- Mg3HgSe4 in Pmm2: hybrid DFT (HSE06) theoretical energy gap 2.25 eV
- SrMnBi2 in I-4m2, at 1.5 GPa: N12 theoretical energy gap 0.00 eV
- ordered Sr0.5Ca0.5Se2 in P4/nbm: HSE12s theoretical energy gap 1.44 eV
- Mo2Ru3Co3 in Amm2: DFT (PBEsol) theoretical energy gap 0.00 eV
- NaF5 in I4_1/amd, at 20 GPa: GW (G0W0@r2SCAN) theoretical energy gap 2.03 eV
- Pb2CdCl6 in P-31m: RS-DDH theoretical energy gap 4.88 eV
- C7H7NO2S4 in P2_1/c, at 3 GPa: HSE06+D3 theoretical energy gap 2.07 eV
- BaIn2SnO6 in R-3: r2SCAN+rVV10 theoretical energy gap 2.90 eV
- PuGa2 in P6/mmm, +1.5% biaxial strain in the (11-20) plane: mTASK theoretical energy gap 0.00 eV
- C14H14N4S6 in P-1: HSE06+D3(BJ) theoretical energy gap 1.25 eV
- MoIrNi in P2_1/m, -1% biaxial strain in the (001) plane: HSEsol theoretical energy gap 0.00 eV
- Ru2O3 in C2/m, on the lattice of V2O3: hybrid DFT (HSE06) theoretical energy gap 0.00 eV
- Mn2Rh3Ge in P-3m1, at 6 GPa: DFT (PBEsol) theoretical energy gap 0.00 eV
- InGa5BN7 in R3m: GW (G0W0@HSE06) theoretical energy gap 2.01 eV
- SnSi2O6 in C222, +2.4% biaxial strain in the (001) plane, other dimensions held: HSE06@PBE theoretical energy gap 5.04 eV
- RbBaAs in P-62m: hybrid DFT (HSE06) theoretical energy gap 0.90 eV
- LaInS2 in R-3m, -3% biaxial strain in the (0001) plane: evGW0@r2SCAN theoretical energy gap 2.28 eV
- Cs2BaO2 in P-1: hybrid DFT (HSE06) theoretical energy gap 2.33 eV
- C8H12S4 in P-1, at 3 GPa: HSE06+D3 theoretical energy gap 2.50 eV
- Zr3C4 in Immm: SOGGA11 theoretical energy gap 0.00 eV
- FePd2Pt5 in I4/mmm, at 1.5 GPa: PBEsol+DMFT theoretical energy gap 0.00 eV
- PO2 in I4_1/amd: DFT (PBEsol) theoretical energy gap 0.00 eV
- PtCoO2 in R-3m, +2.25% shear strain between [1-100] and [0001]: HISS theoretical energy gap 0.00 eV [expt.: unstrained PtCoO2 (delafossite 3R, R-3m): band gap 0 eV (metallic, no gap)]
- ZrP2O6H2 in P-3m1, +0.8% biaxial strain in the (0001) plane: r2SCANh theoretical energy gap 5.78 eV
- ordered CdSe0.5Te0.5 in P-4m2, +1% uniaxial strain along [100]: hybrid DFT (HSE06) theoretical energy gap 1.03 eV
- In2GaBP4 in I-42m, on the lattice of In2GaBAs4: DFT-LDA theoretical energy gap 0.19 eV
- Cu4AgSn in C2: HSE12s theoretical energy gap 0.00 eV
- Ag3CrH6 in C2/m: GAM (remark: doubtful: so small a gap may close between the k-points) theoretical energy gap 0.09 eV
- Sc6Bi2SbTe3 in C2/m, -4.5% biaxial strain in the (001) plane, other dimensions held: DFT-LDA theoretical energy gap 0.00 eV
- ZnCdS4 in P21/c: DFT (r2SCAN) theoretical energy gap 1.74 eV
- Ba2InGaO5 in Cm, -0.5% biaxial strain in the (001) plane: DFT (r2SCAN) theoretical energy gap 2.56 eV
- MgCd2Zn2O5 in I-4m2, +0.8% biaxial strain in the (001) plane: hybrid DFT (HSE06) theoretical energy gap 1.95 eV